First-principles data

[PBE] AgNaSe [P4/nmm], (001) in-plane biaxial strain of -0.75%: atomic volume = 22.4 Å^3/atom
[r2SCAN] 4H-germanium [P6₃/mmc], +5.4% shear deformation between [1-100] and [11-20]: E_strain = 11.92 meV/atom, σ_shear = 2.975 GPa
[r2SCAN] Si₃Ti₂Zr₃ [P6₃/mcm]: a = 7.795 Å, c = 5.325 Å, mass density = 5.376 g/cm3, avg. NN distance r_NN = 2.703 Å
[PBEsol] ordered Zr₀.₅Ti₀.₅N [P4/mmm], uniaxially strained by -1.5% along [001]: atomic volume = 10.6 Å^3/atom
[r2SCAN] SnSiSSe3, sheet, -1.2% biaxial strain in its plane (remark: doubtful): electron affinity = 5.49 eV
[PBE] Br₃La₃Mn [Pm-3m], FM state: atomic volume = 32.3 Å^3/atom
[revTPSS] RhRu [R-3m], (11-20) in-plane biaxial strain of -2.25%: average band velocity magnitude at E_F = 6.250 10⁵ m/s, E_strain = 32.39 meV/atom, average in-plane stress (tensile positive) = -17.22 GPa
[LAK] PZO [Amm2]: calculated E_g = 3.30 eV
[LDA] Al₂BGaN₄ [Pm]: atomic volume = 9.3 Å^3/atom
[Stillinger-Weber (force field)] ordered HgSe₀.₅Te₀.₅ [P-4m2], -4.5% strain along the [001] axis, no transverse cell relaxation (remark: without LO-TO splitting): highest phonon wavenumber at q = 0 (without LO–TO splitting) = 213 cm-1
[BLYP] AlCrHfN₃ [I4mm]: near-Fermi-level density of states (DOS, window half-width ≈ 0.2 eV) = 0.224 states/eV per atom, spin polarisation near the Fermi level = -16.10 %, maximum local spin moment = 2.450 μB
[PBE+D3] CdIn₄O₈Zn [F-43m]: conduction-band effective mass = 0.18 m0
[r2SCAN] mercury ferrite [I4₁/amd]: maximum local spin moment = 4.100 μB
[PBE+D3(BJ)] CGe₂O₂ [I-4m2], (001) in-plane biaxial strain of -3%: atomic volume = 11.9 Å^3/atom
[HSE06@PBE] Y2Se3, sheet, on the lattice of Bi2Se3: ionisation energy = 7.18 eV
[PBE] Al₂MnNi [P4/mmm], (100) in-plane biaxial strain of -4.5%: atomic volume = 12.1 Å^3/atom
[PBEsol] CdZnS2 [P3m1]: atomic volume = 21.9 Å^3/atom
[r2SCAN] HgPbSe₂, nanosheet, both in-plane lattice constants changed by +1.5%: min. optical phonon freq. at Γ (imag. as negative) = 11.92 cm-1
[PBE] A-lanthana, uniaxially strained by -1% along [0001]: a = 3.947 Å, c = 6.121 Å, mass density = 6.550 g/cm3, avg. NN distance r_NN = 2.444 Å, shortest center-to-vertex distance in the La coordination polyhedron = 2.371 Å, largest La–ligand distance in the first coordination shell = 2.734 Å; vs experiment: unstrained La2O3 (P-3m1): a = 3.93, c = 6.12 Å (powder X-ray diffraction), density = 6.58 g/cm³
[r2SCAN] Ca2SnPCl3 [P4/mmm]: E_f = -1.71 eV per atom
[PBEsol] Br₂Cd₃Cl₂F₂ [Fmmm], uniaxially strained by +2% along [010]: atomic volume = 28.4 Å^3/atom
[PBE+rVV10L] NbO₄V [Cmmm], (010) in-plane biaxial strain of +3%: net magnetic moment μ = 0.32 Bohr magnetons per atom
[PBE+D3(BJ)] Mo₂S₇SeV₂ [Pm], uniaxially strained by -1% along [001]: near-Fermi-level density of states (DOS, window half-width ≈ 0.4 eV) = 0.314 states/eV per atom, spin polarisation near the Fermi level = -21.55 %, maximum local spin moment = 0.673 μB, E_strain = 0.471 meV/atom, tension-positive uniaxial stress = -0.692 GPa
[PBE] Fe [I4/mmm], +2.4% uniaxial strain along [001], other dimensions held: near-Fermi-level density of states (DOS, window half-width ≈ 0.4 eV) = 1.228 states/eV per atom, highest phonon frequency at q = 0 for the cell used in the calculation = 266.4 cm-1, maximum local spin moment = 1.677 μB, tension-positive uniaxial stress = 5.907 GPa; vs experiment: unstrained Fe (γ (fcc), Fm-3m): ordered moment = 0.7 μB (for Fe, approximate, metastable γ-Fe at low temperature)